First-principles data

PET-MAD-S 1.6 (machine-learned potential) gives InSi2SbO8 (I-4m2) a GH of 98.49 GPa, a Hill-averaged Young's modulus of 254.5 GPa, a C11 of 365.3 GPa, a C12 of 58.97 GPa, a C13 of 139.1 GPa and a C33 of 473.4 GPa.
DFT-PBE gives Nb2AsP3 (Cm) (remark: doubtful) a GH of 99.76 GPa, a Hill-averaged Young's modulus of 243.4 GPa, a Poisson's ratio (Voigt–Reuss–Hill average) of 0.220, an isotropic aggregate VP of 6.888 km/s, an aggregate shear-wave velocity VS of 4.127 km/s and a Debye temperature derived from elastic moduli of 531.7 K.
MACE-MPA-0 (machine-learned potential) gives Mg (Im-3m) a GH of 11.55 GPa, a Hill-averaged Young's modulus of 31.53 GPa, a C11 of 40.18 GPa, a C12 of 38.41 GPa, a C44 of 34.35 GPa and a Poisson's ratio (Voigt–Reuss–Hill average) of 0.365. Experiment gives Mg (P63/mmc) a Young's modulus of 43.6 GPa and a Poisson's ratio of 0.291 (293 K, isotropic aggregate). Experiment gives Mg (hcp, P63/mmc) a shear modulus of 17 GPa.
PET-OMat-S (machine-learned potential) gives HfZr6VN8 (P2/m) a GH of 129.2 GPa, a Hill-averaged Young's modulus of 328.0 GPa, a Poisson's ratio (Voigt–Reuss–Hill average) of 0.270, an isotropic aggregate VP of 7.216 km/s, an aggregate shear-wave velocity VS of 4.052 km/s and a Debye temperature derived from elastic moduli of 590.9 K.
EAM (force field) predicts that W3MoFe8 (P3m1) has a GH of 97.95 GPa, a Hill-averaged Young's modulus of 258.8 GPa, a C11 of 386.0 GPa, a C12 of 172.5 GPa, a C13 of 168.5 GPa and a C33 of 378.4 GPa.
DFT-PBEsol predicts that Cd2SeS (P-4m2) has a GH of 16.25 GPa, a Hill-averaged Young's modulus of 44.48 GPa, a C11 of 84.07 GPa, a C12 of 35.44 GPa and a C13 of 50.36 GPa.
SevenNet-0 (machine-learned potential) predicts that Pb2SnTiO6 (P4mm) has a GH of 30.25 GPa, a Hill-averaged Young's modulus of 77.92 GPa and an E − E(P4/mmm) of -30.94 meV/atom.
DFT (r2SCAN) predicts that Ag2Ga2TeSe3 (Fmm2) has a GH of 17.49 GPa, a Hill-averaged Young's modulus of 47.32 GPa, a Poisson's ratio (Voigt–Reuss–Hill average) of 0.353, an isotropic aggregate VP of 3.670 km/s and an aggregate shear-wave velocity VS of 1.751 km/s.
PET-OMat-S (machine-learned potential) predicts that Ta2NbC3 (P-62c) has a GH of 121.4 GPa, a Hill-averaged Young's modulus of 313.7 GPa, a C11 of 380.5 GPa, a C12 of 192.7 GPa, a C13 of 137.8 GPa and a C33 of 586.5 GPa.
DFT (r2SCAN) gives zinc-blende SiGe a GH of 63.75 GPa, a Hill-averaged Young's modulus of 154.1 GPa, an E − E(Cm) of 8.92 meV/atom, a Poisson's ratio (Voigt–Reuss–Hill average) of 0.209 and a Vickers hardness HV from an empirical formula of 9.626 GPa.
DFT-PBE gives MoPb2 (P6222) a GH of 37.46 GPa, a Hill-averaged Young's modulus of 98.46 GPa, a C11 of 121.0 GPa, a C12 of 57.15 GPa, a C13 of 67.97 GPa and a C33 of 187.5 GPa.
PET-MAD-S 1.6 (machine-learned potential) predicts that Al7As2Sb5 (R3m) has a GH of 30.33 GPa, a Hill-averaged Young's modulus of 76.78 GPa, a C11 of 98.38 GPa, a C12 of 34.98 GPa, a C13 of 28.19 GPa and a C33 of 112.3 GPa.
PET-OMat-S+D3(BJ) (machine-learned potential) gives BiSbSe2Te (R3m) a GH of 17.69 GPa, a Hill-averaged Young's modulus of 45.01 GPa, a C11 of 65.91 GPa, a C12 of 20.83 GPa, a C13 of 23.79 GPa and a C33 of 37.71 GPa.
SevenNet-0 (machine-learned potential) predicts that KAgH2O2 (Pma2) has a GH of 9.30 GPa, a Hill-averaged Young's modulus of 24.80 GPa, a Poisson's ratio (Voigt–Reuss–Hill average) of 0.334, an isotropic aggregate VP of 3.189 km/s, an aggregate shear-wave velocity VS of 1.593 km/s and a Debye temperature derived from elastic moduli of 222.5 K.
PET-OMat-S (machine-learned potential) gives Ru2Cu5Al5 (R3) a GH of 43.18 GPa, a Hill-averaged Young's modulus of 116.8 GPa, a C11 of 172.8 GPa, a C12 of 123.2 GPa, a C13 of 86.91 GPa and a C33 of 255.7 GPa.
DFT-PBEsol predicts that NaSnN (P63mc) has a GH of 34.18 GPa, a Hill-averaged Young's modulus of 85.66 GPa, a C11 of 161.6 GPa, a C12 of 39.77 GPa and a C13 of 14.59 GPa.
MACE-MPA-0 (machine-learned potential) predicts that GeC2O6 (C2) has a GH of 72.67 GPa, a Hill-averaged Young's modulus of 180.8 GPa, a Poisson's ratio (Voigt–Reuss–Hill average) of 0.244, an isotropic aggregate VP of 7.622 km/s, an aggregate shear-wave velocity VS of 4.433 km/s and a Debye temperature derived from elastic moduli of 688.7 K.
r2SCAN+D3(BJ)-ATM gives monoclinic indium monoselenide (remark: doubtful: it relaxed to a cell whose proportions differ from the given one's by over 8%) a GH of 16.82 GPa, a Hill-averaged Young's modulus of 41.92 GPa, an E − E(R3m) of 21.06 meV/atom and a Poisson's ratio (Voigt–Reuss–Hill average) of 0.246.
SevenNet-l3i5 (machine-learned potential) predicts that FeCo2Pt (P2/m) has a GH of 77.64 GPa, a Hill-averaged Young's modulus of 208.2 GPa, a Poisson's ratio (Voigt–Reuss–Hill average) of 0.341, an isotropic aggregate VP of 5.145 km/s, an aggregate shear-wave velocity VS of 2.530 km/s and a Debye temperature derived from elastic moduli of 363.3 K.
DFT-PBEsol gives Ge4Te3Se (Pm-3m) a GH of 45.09 GPa, a Hill-averaged Young's modulus of 107.5 GPa, a C11 of 175.7 GPa, a C12 of -0.71 GPa, a C44 of 27.77 GPa and a Poisson's ratio (Voigt–Reuss–Hill average) of 0.192.
SevenNet-0 (machine-learned potential) gives InGa5P4 (R3m) a GH of 20.93 GPa, a Hill-averaged Young's modulus of 55.88 GPa, a C11 of 87.46 GPa, a C12 of 42.89 GPa, a C13 of 39.90 GPa and a C33 of 87.77 GPa.
PET-OMat-S (machine-learned potential) predicts that triiron silicide (Fe3Si) (Pm-3m) has a GH of 69.59 GPa, a Hill-averaged Young's modulus of 185.6 GPa, a C11 of 230.7 GPa, a C12 of 162.8 GPa, a C44 of 112.2 GPa and a Poisson's ratio (Voigt–Reuss–Hill average) of 0.333. As measured, Fe3Si (Fm-3m) has a shear modulus of 88 GPa (experimental value quoted from Rausch and Kayser) and a Young's modulus of 228 GPa (experimental value quoted from Rausch and Kayser).
DFT-PBEsol predicts that Y3InN4 (R-3m) has a GH of 101.9 GPa, a Hill-averaged Young's modulus of 255.2 GPa, a C11 of 329.6 GPa, a C12 of 102.6 GPa and a C13 of 91.43 GPa.
PET-OMat-S+D3(BJ) (machine-learned potential) gives In2SeS (P-6m2) a GH of 16.22 GPa, a Hill-averaged Young's modulus of 41.49 GPa, a C11 of 70.79 GPa, a C12 of 27.12 GPa, a C13 of 13.68 GPa and a C33 of 43.53 GPa.
SevenNet-0 (machine-learned potential) predicts that FeOsBi2I2 (P2/m) has a GH of 19.00 GPa and a Hill-averaged Young's modulus of 49.15 GPa.
MACE-MPA-0+D3(BJ) (machine-learned potential) predicts that SiTeO4 (Cmmm) has a GH of 75.87 GPa, a Hill-averaged Young's modulus of 204.7 GPa, a Poisson's ratio (Voigt–Reuss–Hill average) of 0.349, an isotropic aggregate VP of 7.690 km/s, an aggregate shear-wave velocity VS of 3.703 km/s and a Debye temperature derived from elastic moduli of 557.4 K.
SevenNet-0 (machine-learned potential) predicts that Sn3Ge3Si2 (P3m1) has a GH of 14.03 GPa, a Hill-averaged Young's modulus of 38.34 GPa, a C11 of 64.40 GPa, a C12 of 37.22 GPa, a C13 of 37.02 GPa and a C33 of 81.82 GPa.
PET-OMat-S (machine-learned potential) gives Mg4HfSnSi2N8 (P1) a GH of 76.87 GPa, a Hill-averaged Young's modulus of 195.0 GPa, a Poisson's ratio (Voigt–Reuss–Hill average) of 0.269, an isotropic aggregate VP of 7.213 km/s, an aggregate shear-wave velocity VS of 4.058 km/s and a Debye temperature derived from elastic moduli of 579.1 K.
PET-OMat-S (machine-learned potential) gives Pd2Ni2SnSi3 (Pm) a GH of 46.21 GPa and a Hill-averaged Young's modulus of 124.2 GPa.
PET-OMat-S (machine-learned potential) gives rock-salt scandium monosulfide (Fm-3m) a GH of 39.90 GPa, a Hill-averaged Young's modulus of 105.3 GPa, a C11 of 219.9 GPa, a C12 of 36.07 GPa, a C44 of 21.03 GPa and a Poisson's ratio (Voigt–Reuss–Hill average) of 0.320.
LAK gives Sc3InN4 (Pm-3m) a GH of 141.2 GPa, a Hill-averaged Young's modulus of 343.6 GPa, a C11 of 362.7 GPa, a C12 of 122.1 GPa and a C44 of 157.1 GPa.
PET-OMat-S (machine-learned potential) predicts that Ca2ZrPtO6 (C2/m) has a GH of 63.59 GPa, a Hill-averaged Young's modulus of 165.1 GPa, a Poisson's ratio (Voigt–Reuss–Hill average) of 0.298, an isotropic aggregate VP of 5.970 km/s, an aggregate shear-wave velocity VS of 3.204 km/s and a Debye temperature derived from elastic moduli of 460.2 K.